1. magnesium germanium nitride (MgGeN2) [No. 160], under biaxial strain of -2% in the (0001) plane: PBE strain component in the direction normal to (0001) 0.740 %
2. NbSiAs [P4/nmm]: r2SCAN lowest optical phonon frequency at Γ (imaginary shown as negative) 101.0 cm⁻¹
3. tetragonal cesium superoxide [No. 139], under biaxial strain of -1.2% in the (001) plane: r2SCAN lowest optical phonon frequency at Γ (imaginary shown as negative) 147.5 cm⁻¹
4. WMoO6 [No. 11], -0.8% [010] uniaxial strain: rev-vdW-DF2 conduction-band effective mass 0.53 m_0
5. rock-salt NbC [Fm-3m]: LDA (remark: without LO-TO splitting) maximum zone-center phonon frequency (no LO-TO splitting) 549 cm⁻¹ [lab value: zone-centre TO phonon = 17 THz, or 567 cm⁻¹ (zone-centre optical mode, TO and LO not distinguished)]
6. GaAl7P8 [No. 6], -1% [010] uniaxial strain: PBEsol static dielectric constant κ 11
7. InAlPAs [No. 156]: PBE+D3 (remark: doubtful: it includes the strain energy of another functional's geometry) formation energy from the elements -0.4 eV per atom
8. YSc2Ga3N6 [No. 12]: PBEsol mean distance between the gallium site and the 6 closest atoms 2.245 Å
9. Fe2CoNi2 [No. 166], under biaxial strain of -0.75% in the (0001) plane: PBEsol cell length a 2.443 Å, unit cell dimension c 30.73 Å, D_calc 9.028 g/cm^3, mean nearest-neighbour distance 2.443 Å, shortest bond length from Fe to its first coordination sphere 2.443 Å, longest Fe bond length in the first coordination shell 2.564 Å
10. LiBiHfTiO6 [No. 216]: GLLB-SC computed lowest direct bandgap 3.705 eV
11. PbSi5N8 [No. 216]: PET-OMAD-S (machine-learned potential) formation energy from the elements -0.7 eV per atom
12. Ta3SbO10 [No. 25], +2.4% strain along the [001] axis, no transverse cell relaxation: optB88-vdW computed lowest direct bandgap 1.447 eV
13. Ba2ZrTiO6 [No. 225], external pressure of 10 GPa: r²SCAN0 computed band gap E_g 5.1 eV [lab value: Ba2ZrTiO6 (alloy, Pm-3m) at ambient pressure: band gap = 3.3 eV (diffuse reflectance)]
14. PbH4 [No. 63], cell parameters taken from SnH4: r²SCAN+rVV10 computed band gap E_g 0.0 eV
15. wolframite-type ScTaO4 [P2/c]: PBE ΔE (vs. P-4m2 phase) -144.9 meV/atom
16. YSeH [No. 187], +1.2% [11-20] uniaxial strain: LDA lowest optical phonon frequency at Γ (imaginary shown as negative) 193.8 cm⁻¹
17. GeSi4C5 [I-4]: PBEsol computed band gap E_g 1.4 eV
18. Sr2H2ClBr [No. 99], external pressure of 12 GPa: PBEsol mean atomic volume 16 Å^3/atom
19. ZnSnGe2O4 [I4mm]: rev-vdW-DF2 formation energy from the elements -1.3 eV per atom
20. WMoTe4 [No. 187]: HSE06 computed band gap E_g 1.2 eV
21. YScInN3 [No. 107], under biaxial strain of -2% in the (100) plane: PBE lowest optical phonon frequency at Γ (imaginary shown as negative) 90.76 cm⁻¹
22. Ti5W3C4 [No. 160]: PBEsol computed band gap E_g 0.0 eV
23. germanium disulfide (GeS2) [No. 72]: rVV10 (remark: without LO-TO splitting) maximum zone-center phonon frequency (no LO-TO splitting) 420 cm⁻¹
24. lutetium tantalate (LuTaO4) [No. 115]: RPBE formation energy from the elements -2.9 eV per atom
25. GaAlBi2 [No. 156], -0.8% [0001] uniaxial strain: PBEsol (remark: doubtful: the k-mesh, or the interpolation on it, may be too coarse) DOS within ~0.2 eV of E_F 0.043 states/eV per atom
26. CuSnAl4O8 [No. 12]: SevenNet-l3i5 (machine-learned potential) (remark: without LO-TO splitting) maximum zone-center phonon frequency (no LO-TO splitting) 649 cm⁻¹
27. PtCuCo [No. 216]: PBE formation energy from the elements 0.5 eV per atom
28. lanthanum copper oxysulfide (LaCuOS) [No. 129], under biaxial strain of +1% in the (001) plane: HSE06 computed lowest direct bandgap 2.878 eV [lab value: unstrained LaCuOS (ZrCuSiAs type, P4/nmm): band gap = 3.1 eV (direct)]
29. W2Mo2GeSi7 [No. 99]: PBEsol DOS within ~0.4 eV of E_F 0.129 states/eV per atom
30. Al3B5N8 [No. 156]: PBE+D3(BJ) mean atomic volume 10 Å^3/atom
31. TiZr2O6 [No. 71], external pressure of 1.5 GPa: MACE-MPA-0 (machine-learned potential) mean atomic volume 11 Å^3/atom
32. Al2NP [No. 187]: rev-vdW-DF2 hole effective mass (harmonic mean over directions) 1.311 m_0